A15 IrV$_3$
functional: N12
density of states within about 0.4 eV of the Fermi level: 0.899 states/eV per atom

Al$_4$PAs$_2$Sb [No. 121], (100) slab, 8.6 Å film
functional: DFT (LDA)
remark: doubtful: it includes the strain energy of another functional's geometry
surface energy: 1.18 J/m²

calcite-type scandium orthoborate
functional: DFT-PBEsol
volume: 9.9 Å³ per atom
lab value: volume = 9.93 Å³/atom (diffraction)

ZrLa$_3$Sb$_5$ [No. 193]
functional: r2SCAN+rVV10
density of states within about 0.4 eV of the Fermi level: 0.308 states/eV per atom

Al$_3$GaP$_2$As$_2$ [No. 156], (11$\bar{2}$0) slab, 5.9 Å film
functional: DFT (LDA)
electron affinity: 4.61 eV

Al$_3$Sc$_9$N$_2$ [No. 164]
functional: DFT-PBEsol
density of states within about 0.4 eV of the Fermi level: 0.753 states/eV per atom

Ca3ZnAl3Ge2 [P-62m], neutral Al-on-Ge antisite, 27-atom cell, from the pure elements
functional: DFT-PBEsol
defect formation energy: 1.12 eV

SnHf$_2$S$_4$Se$_2$ [No. 156]
functional: DFT-PBEsol
computed widest gap near the Fermi level: 0.571 eV
computed gap between filled and empty levels: 0.571 eV

Zn$_2$PtTi$_5$ [No. 139], (100) slab, 3.8 Å film
functional: DFT (r2SCAN)
computed band gap: 0.00 eV

AlGaNi$_2$Rh$_2$Ti$_2$ [No. 115]
functional: DFT (r2SCAN)
density of states within about 0.4 eV of the Fermi level: 0.805 states/eV per atom

Mo$_3$NbN$_4$ [No. 156]
functional: PET-MAD-S 1.6 (machine-learned potential)
shear modulus (Hill average): 164.1 GPa
Young's modulus (Hill average): 407.2 GPa
elastic constant C11: 439.0 GPa
elastic constant C12: 164.5 GPa
elastic constant C13: 151.4 GPa
elastic constant C33: 550.6 GPa

InGa7P5As3 [Cm], Ge substituting for Ga (site 6 of 7), 14.3% Ge
functional: DFT (r2SCAN)
mean distance from the doped site to its 4 nearest neighbours: 2.423 Å
change in volume per atom: 1.484 %

Ti2Ir2SiGe [P-6m2]
functional: hybrid DFT (HSE06)
density of states within about 0.4 eV of the Fermi level: 0.509 states/eV per atom
shear modulus (Hill average): 92.86 GPa
Young's modulus (Hill average): 245.2 GPa
elastic constant C11: 422.7 GPa
elastic constant C12: 248.2 GPa
elastic constant C13: 92.18 GPa

tin niobate [No. 15], (001) slab, 11.1 Å film
functional: r2SCAN+D3(BJ)
electron affinity: 4.28 eV

AgCd2GaS4 [Pmn21], Al substituting for Ga, 1 in 4
functional: r2SCAN+rVV10
computed widest gap near the Fermi level: 1.664 eV
computed gap between filled and empty levels: 1.664 eV
lab value: undoped AgCd2GaS4 (Pmn21): band gap = 2.28 eV (single crystal, 297 K, optical absorption edge)

WTa$_3$C$_3$ [No. 160]
functional: DFT-PBEsol
volume: 11.8 Å³ per atom